{"compound": "Mo2W3Nb(121) slab", "space_group": "Imma", "method": "r2SCAN", "surface energy per unit area [J/m2]": 3.47}
{"compound": "Sr2Sb2O7 weberite", "method": "HSE06", "calculated minimum direct band gap [eV]": 3.67}
{"compound": "HfNaCsTe3", "space_group": "C2/c", "method": "r2SCAN", "formation energy from the elements [eV/atom]": -1.15}
{"compound": "FeTb3B7", "space_group": "Cmcm", "method": "r2SCAN", "formation energy from the elements [eV/atom]": -0.59}
{"compound": "CuRu4Ta3", "space_group": "Im-3m", "method": "r2SCAN", "V/N [Å³ per atom]": 14.9}
{"compound": "Ti2ZrN2(01-11) slab", "space_group": "P-3m1", "method": "r2SCAN", "vacuum work function [eV]": 2.89}
{"compound": "Pt7Li(211) slab", "space_group": "Fm-3m", "method": "r2SCAN", "surface energy per unit area [J/m2]": 1.94}
{"compound": "PtZn2O4", "space_group": "Imma", "method": "r2SCAN", "shear modulus [GPa]": 57, "Young modulus [GPa]": 153}
{"compound": "Ag2CdSnSeS3", "space_group": "Cm", "method": "r2SCAN", "crystallographic density D_x [g/cm³]": 5.09, "decomposition energy (negative if stable) [meV per atom]": 7, "cohesive energy [eV/atom]": 3.11}
{"compound": "RhMn3N antiperovskite", "method": "r2SCAN", "formation energy from the elements [eV/atom]": -0.51}
{"compound": "Hf5Si3", "space_group": "P63/mcm", "method": "r2SCAN", "net magnetization [Bohr magnetons per atom]": 0.00}
{"compound": "GaZr3C2", "space_group": "P63/mmc", "system": "temperature: 1600", "method": "PET-MAD corrected by r2SCAN", "spread in axial thermal expansivity (largest minus smallest) from 300 to 1600 K, by molecular dynamics with an interatomic potential corrected by density functional theory [×10⁻⁶ K⁻¹]": 2.3}
{"compound": "TmPdGa", "space_group": "Pnma", "method": "r2SCAN", "remark": "4f moments left out", "net magnetization [Bohr magnetons per atom]": 0.00}
{"compound": "Ba4Se3S", "space_group": "I4/mmm", "method": "G0W0 from r2SCAN (with r2SCAN's spin-orbit coupling added)", "minimum vertical band gap from one-shot GW with spin-orbit coupling [eV]": 3.51, "calculated ΔE_g (direct minus fundamental, SOC-corrected G0W0) [eV]": 0.00}
{"compound": "wurtzite ZnTe", "space_group": "P63mc", "system": "temperature: 300", "method": "derived from AMSET without the carriers' screening of phonons (r2SCAN's bands fitted to HSE06's, with spin-orbit coupling), and from the phonons' Boltzmann equation (r2SCAN+rVV10)", "figure of merit zT at 600 K and optimal hole doping, with κ_l scaled from its 300 K value": 0.104}
{"compound": "InTiZrN(10-10) slab", "space_group": "P-3m1", "method": "r2SCAN", "vacuum work function [eV]": 3.79}
{"compound": "InNaCl4", "space_group": "C2/m", "method": "PBEsol, with HSE06's band energies", "percentage of n-type resistivity due to acoustic-phonon scattering, rounded to the nearest 5% [%]": 0.00, "electron momentum relaxation time [fs]": 8, "μ_e (best axis, full e–ph matrix elements) [cm² V⁻¹ s⁻¹]": 29, "abs(S) at n_e = 10¹⁸ cm⁻³ (same model) [μV/K]": 380, "HSE06 electron DOS effective mass [mₑ]": 0.53, "n-type weighted mobility μ_n(m_d*/m_0)^(3/2) [cm² V⁻¹ s⁻¹]": 11}
{"compound": "Th2S3-type Ti2O3", "method": "r2SCAN", "net magnetization [Bohr magnetons per atom]": 0.00}
{"compound": "Ru3Sr4O12", "space_group": "Pmn21", "method": "r2SCAN", "formation energy from the elements [eV/atom]": -2.05}
{"compound": "ZrTaSi", "space_group": "Pnma", "method": "Ziman's formula (on r2SCAN's electron-phonon coupling, with PBEsol's spin-orbit correction)", "temperature coefficient of the phonon-limited resistivity at 300 K (r2SCAN, with any spin-orbit correction) [% per K]": 0.382}
{"compound": "Zr6Co16Ge7", "space_group": "Fm-3m", "system": "(100) surface", "method": "r2SCAN", "surface energy per unit area [J/m2]": 2.02}
{"compound": "CoSbS(100) slab", "space_group": "P213", "system": "non-spin-polarized", "method": "r2SCAN", "surface energy per unit area [J/m2]": 0.96}
{"compound": "Sc2SrS4", "space_group": "Pnma", "system": "temperature: 300, mass of: Sc, mass: 175.0", "method": "Boltzmann equation in r2SCAN, with Sc's mass set to 175", "share of κ_lat due to interband phonon tunnelling at 300 K (r2SCAN, Boltzmann equation, mass substitution on one element) [%]": 6.34, "relative weight of four-phonon processes in the scattering of heat-conducting phonons at 300 K after changing the mass of one atomic species (r2SCAN Boltzmann transport) [%]": 4.3, "phonon mean free path at 50% cumulative lattice thermal conductivity at 300 K (BTE, r2SCAN, one element's mass changed) [nm]": 42.7, "lattice thermal conductivity along the a axis at 300 K from the Boltzmann transport equation in r2SCAN with the atomic mass of one element changed [W/m·K]": 2.37, "b-axis lattice thermal conductivity at 300 K (BTE, r2SCAN) with the atomic mass of one element changed [W/m·K]": 4.55, "κ_L along c at 300 K (r2SCAN BTE, mass of one atomic species changed) [W/m·K]": 2.65}
{"compound": "UMg3N4", "space_group": "Cmmm", "method": "r2SCAN", "V/N [Å³ per atom]": 11.6}
{"compound": "MnMg2AsO6", "space_group": "P1", "method": "r2SCAN+U", "MFP above which phonons contribute half of κ_L at 300 K from the Boltzmann transport equation with r²SCAN+U [nm]": 46.0, "4-phonon to total scattering rate ratio τ_4ph⁻¹/τ_tot⁻¹ for heat-carrying modes (phonon BTE, r2SCAN+U, 300 K) [%]": 3.0}
{"compound": "Th2N3H", "space_group": "P3m1", "method": "HSE06", "net magnetization [Bohr magnetons per atom]": 0.00}
{"compound": "SnInBr3(11-20) slab", "space_group": "R3c", "method": "r2SCAN+rVV10", "surface energy per unit area [J/m2]": 0.17}
{"compound": "CuPt-ordered Ga2AsP", "space_group": "R3m", "lab value": "Ga2AsP (alloy, F-43m): band gap = 2.0 eV (300 K)", "method": "r2SCAN", "calculated bandgap energy [eV]": 1.43}
{"compound": "Sr2InF7", "space_group": "P21/c", "method": "r2SCAN", "bulk modulus K [GPa]": 74}
{"compound": "Al4InCuS8", "space_group": "F-43m", "system": "anion: S", "method": "r2SCAN", "hydrolysis energy (forming H2S) [eV per H₂O]": -1.24}
{"compound": "InSbSe", "space_group": "Pm", "method": "r2SCAN's bands fitted to HSE06's (with spin-orbit coupling)", "SOC-included HSE06 gap of the input bands [eV]": 1.30}
{"compound": "SnMnTl2Te4", "space_group": "I-42m", "method": "Boltzmann equation in r2SCAN", "mode-averaged phonon linewidth normalized by frequency at 300 K with the r2SCAN meta-GGA [%]": 20.1}